Simulation summary

| Crystal | Symmetry | System | measured | Method | Remark | Result |
|---|---|---|---|---|---|---|
| ordered TiGa$_{0.5}$Al$_{0.5}$ | #65 | - | - | PBEsol | - | unit-cell edge length a 5.567 Å; lattice parameter b 7.955 Å; c lattice constant 2.799 Å; theoretical density 5.156 g/cm3; ⟨d$_{NN}$⟩ 2.783 Å; minimum first-shell distance around Ga 2.783 Å |
| perovskite magnesium metagermanate | #62 | -3% uniaxial strain along [001] | unstrained MgGeO3 (ilmenite, R-3): density 4.97 g/cm³ | PBEsol | - | unit-cell edge length a 5.177 Å; lattice parameter b 7.312 Å; c lattice constant 4.814 Å; theoretical density 5.282 g/cm3; ⟨d$_{NN}$⟩ 1.916 Å; minimum first-shell distance around Ge 1.877 Å |
| HfVSiGe | Pmm2 | - | - | PBE | - | unit-cell edge length a 3.670 Å; lattice parameter b 7.523 Å; c lattice constant 4.651 Å; theoretical density 8.538 g/cm3; ⟨d$_{NN}$⟩ 2.582 Å |
| cubic ErNi4Au | F-43m, cubic | - | a = 6.993 Å (MgSnCu4 type, X-ray powder diffraction) | PBEsol | - | unit-cell edge length a 6.847 Å; theoretical density 12.40 g/cm3; ⟨d$_{NN}$⟩ 2.554 Å |
| ordered Hf$_{0.25}$Zr$_{0.75}$O$_{2}$ | #115 | +1.5% biaxial strain in the (001) plane | - | PBE | - | unit-cell edge length a 3.668 Å; c lattice constant 10.48 Å; theoretical density 6.834 g/cm3; ⟨d$_{NN}$⟩ 2.090 Å; minimum first-shell distance around Hf 2.083 Å; longest Hf–neighbour distance in the first coordination sphere 2.083 Å |
| CdMnO$_{2}$ | #166 | +0.75% biaxial strain in the (0001) plane | - | PBE | not the ground state | unit-cell edge length a 3.289 Å; c lattice constant 15.98 Å; theoretical density 6.634 g/cm3; ⟨d$_{NN}$⟩ 2.280 Å; minimum first-shell distance around Mn 2.239 Å; longest Mn–neighbour distance in the first coordination sphere 2.239 Å |
| Li$_{7}$SbO$_{6}$ | #146 | - | a = 5.393, c = 15.084 Å (diffraction) | PBEsol | - | unit-cell edge length a 5.561 Å; c lattice constant 14.52 Å; theoretical density 3.412 g/cm3; ⟨d$_{NN}$⟩ 1.921 Å; minimum first-shell distance around O 1.854 Å; longest O–neighbour distance in the first coordination sphere 2.072 Å |
| Ti3MoN2 | Imm2 | +1.5% uniaxial strain along [001] | - | r²SCAN | - | unit-cell edge length a 4.141 Å; lattice parameter b 4.177 Å; c lattice constant 8.724 Å; theoretical density 5.888 g/cm3; ⟨d$_{NN}$⟩ 2.040 Å; minimum first-shell distance around N 1.997 Å |